Calculated properties

Crystal; Space group; Case; Theory; Theoretical band gap [eV]; experiment
Na₂O; Pn3̄m; in the unit cell of Ag₂O; HSE06; 2.05; -
ordered In₀.₇₅Al₀.₂₅Sb; Cm; -; r²SCAN; 0.39; -
In5P3As2; Imm2; -; r²SCAN; 0.57; In5P3As2 (alloy, F-43m): band gap 0.93 eV (film, 4 K, photoluminescence)
Li₇NbO₆; R3; (0001) biaxial strain, ε = +1%; PBEsol; 3.79; -
NbSnSe₂Te₂; P2/m; in the unit cell of NbPtSe₂Te₂; r2SCAN+rVV10; 0.00; -
Y2GaAlN4; Pmm2; -; optB88-vdW; 1.24; -
gamma-CuI; F-43m; started as zinc blende; GW (G0W0 from LDA); 2.12; band gap 3.1 eV (γ, direct)
ordered Rb₀.₅K₀.₅PbCl₃; P4/mmm; -; HSE06; 2.34; -